Computed values

Crystal, Symmetry, System, experiment, Method, Result
Pd₈AgGa₂, No. 12, -, -, LDA, electronic DOS in a window of about ±0.4 eV centered on the Fermi energy 0.574 states/eV per atom
Hf₂ZrFe₆Al₃, No. 71, -, -, OFR2, electronic DOS in a window of about ±0.4 eV centered on the Fermi energy 0.983 states/eV per atom; spin polarisation in the vicinity of the Fermi level -56.77 %; largest local magnetic moment (spin contribution) 0.550 Bohr magnetons
NiAl, No. 141, "Ga on the Al site, 1 out of 18", -, PBEsol, electronic DOS in a window of about ±0.4 eV centered on the Fermi energy 0.279 states/eV per atom
Hf2GeSb, P63/mmc, "neutral Sb-on-Ge antisite, 32-atom cell", -, TM, electronic DOS in a window of about ±0.4 eV centered on the Fermi energy 0.452 states/eV per atom
Ba₃Al₅, No. 194, -, -, HSE06, electronic DOS in a window of about ±0.4 eV centered on the Fermi energy 0.355 states/eV per atom
L21 Co₂FeAl, -, -, "CoFe0.5Al0.5 (Pm-3m): ordered moment = 2.68 μB (film, 10 nm, for Fe, 300 K, XMCD sum rules)", r2SCAN+rVV10, electronic DOS in a window of about ±0.4 eV centered on the Fermi energy 0.363 states/eV per atom; spin polarisation in the vicinity of the Fermi level 0.83 %; largest local magnetic moment (spin contribution) 2.941 Bohr magnetons
CaNi₅Al₇, No. 44, "neutral Al on the Ni site (next to 6 Al and 4 Ni), 26-site supercell", -, r2SCAN, electronic DOS in a window of about ±0.4 eV centered on the Fermi energy 0.378 states/eV per atom
Cs2Cu2CrTe4, C2/m, -, -, HSE06, electronic DOS in a window of about ±0.4 eV centered on the Fermi energy 0.276 states/eV per atom; spin polarisation in the vicinity of the Fermi level 13.19 %; largest local magnetic moment (spin contribution) 3.469 Bohr magnetons